## SrTiO3/LaAl0.25Sc0.75O3 on LaAl0.25Sc0.75O3(001)
a dielectric-dependent hybrid with spin–orbit coupling results
remark: this method failed a lab check: barrier for electrons
barrier height for electrons going from SrTiO3 to LaAl0.25Sc0.75O3: 2.63 eV

## CaF2(111)/PbI2(0001) [4H polytype] stack
r²SCAN+rVV10 with HSE06 band edges results
barrier height for holes going from CaF2 to PbI2: -3.06 eV
barrier height for electrons going from PbI2 to CaF2: 4.23 eV

## AlP(110)/AlNbO4(20-1) interface, lattice match 2
r²SCAN+rVV10 results
work of separation: 0.587 J/m^2
minimum interfacial distance: 1.84 Å
interfacial dipole shift: 1.09 eV

## Cr2O3(01-12)/rhombohedral Al2O3(01-12) stack, lattice match 2
r²SCAN+rVV10 with HSE06 band edges results
barrier height for holes going from Cr2O3 to Al2O3: 1.16 eV
barrier height for electrons going from Al2O3 to Cr2O3: -2.50 eV

## V2O5(001)/GaS(0001) stack
r²SCAN+rVV10 with HSE06 band edges results
barrier height for holes going from V2O5 to GaS: -2.28 eV
barrier height for electrons going from GaS to V2O5: -1.73 eV

## DyCl3(001)/BiOCl(001) interface
r²SCAN+rVV10 results
work of separation: 0.153 J/m^2
minimum interfacial distance: 3.39 Å
interfacial dipole shift: -0.113 eV

## cubic C(110)/As2Se3(010) interface
r²SCAN+rVV10 results
minimum interfacial distance: 2.03 Å

## hexagonal NbN(10-12)/CaS(100) interface, lattice match 2
r²SCAN+rVV10 results
remark: this method failed a lab check: work of separation
work of separation: 1.67 J/m^2

## cobalt monoboride [I4_1/amd, #141]
DFT (r2SCAN) results
V/N: 7.7 Å³/atom
experimental value: CoB (Pnma): volume 7.86 Å³/atom (diffraction)

## Au(100)/SnF4(001), lattice match 2
r²SCAN+rVV10 with HSE06 band edges results
remark: this method failed a lab check: a barrier's change between two metals on one substrate
Schottky barrier to the conduction band: -0.0496 eV
Schottky barrier to the valence band: 5.59 eV

## CdCl2(0001)/GeSe(100) stack
r²SCAN+rVV10 with HSE06 band edges results
barrier height for holes going from CdCl2 to GeSe: -3.89 eV
barrier height for electrons going from GeSe to CdCl2: -0.357 eV

## P-3m1 Nd2O3(0001) on Fm-3m PbTe(100)
r²SCAN+rVV10 results
work of separation: 0.587 J/m^2
minimum interfacial distance: 2.41 Å
interfacial dipole shift: -0.387 eV